Calculated properties

## hexagonal CeGa2 (11-20) [P6/mmm, #191], 4.2 Å film
PBEsol results
workfunction: 3.94 eV

## monoclinic Ca2PdPtIn [C2, #5]
PET-OMAD-S (machine-learned potential) results
atomic volume: 22.2 Å^3/atom

## wolframite-type nickel molybdate, Pb replacing Ni, 1 in 4
r2SCAN+rVV10 results
remark: not the ground state
total spin moment per cell: 6 μB
largest single-site spin moment (m_max): 1.683 μB

## monoclinic Ga2B3P5 [Cm, #8]
r2SCAN results
remark: doubtful
m_e*: 0.34 m0

## trigonal AuCuInSn3 [P3m1, #156], neutral Cu vacancy defect (next to 2 In and 6 Sn), 36-atom cell
BEEF-vdW results
average DOS within approximately ±0.4 eV of the Fermi level: 0.422 states/eV per atom

## monoclinic HfVSnS6 [Cm, #8], nanosheet, 2 layers
PET-OMat-S+D3(BJ) (machine-learned potential) results
energy of cleavage: 0.42 J/m2

## Al5P3As2 [Cm], (010) surface, 3.9 Å film
PBEsol results
electron affinity (EA): 3.84 eV

## orthorhombic Hf3TiIn [Cmcm, #63]
vdW-DF3-opt2 results
average DOS within approximately ±0.2 eV of the Fermi level: 0.961 states/eV per atom

## tetragonal Sr3Al2O6 (tristrontium aluminate) [I4/mmm, #139], (101) facet, 11.0 Å film
PBEsol results
γ_surf: 0.98 J/m2

## monoclinic Ca2Zn3In [Cm, #8], Ga replacing In, 1 in 4
r2SCAN results
a: 10.68 Å
lattice constant b: 4.550 Å
c: 7.374 Å
average distance from the impurity site to the 10 nearest atoms: 2.992 Å
relative change in volume per atom: -1.744 %

## tetragonal Ba4BiSe2 [I41/amd, #141], La replacing Ba, 1 in 16
LDA results
average DOS within approximately ±0.4 eV of the Fermi level: 0.754 states/eV per atom

## rhombohedral Sr4IrO6 [R-3c, #167]
r2SCAN results
a: 9.752 Å
c: 11.85 Å
experiment: a = 9.734, c = 11.892 Å (diffraction)

## rhombohedral Ta2Nb2C3 (10-11) [R-3m, #166], 10.7 Å film
HISS results
remark: doubtful: the cells may differ in a second way, such as a distortion that only some of them made, so their differences needn't come from the stated change
average DOS within approximately ±0.2 eV of the Fermi level: 0.260 states/eV per atom

## hollandite-type KCr4O8, neutral O vacancy defect (site 1 of 2), 26-atom cell
r2SCAN results
mean outward relaxation of the nearest neighbours around the defect: 0.157 Å
largest displacement magnitude among host-lattice atoms: 0.211 Å

## monoclinic LiMgCl2Br (001) [P21/m, #11], 9.0 Å film
HSE06 results
computed VBM–CBM gap: 5.87 eV

## monoclinic ordered Mg0.25Zn0.75S0.25Se0.75 [Cm, #8]
r2SCAN results
a: 14.79 Å
lattice constant b: 4.010 Å
c: 6.941 Å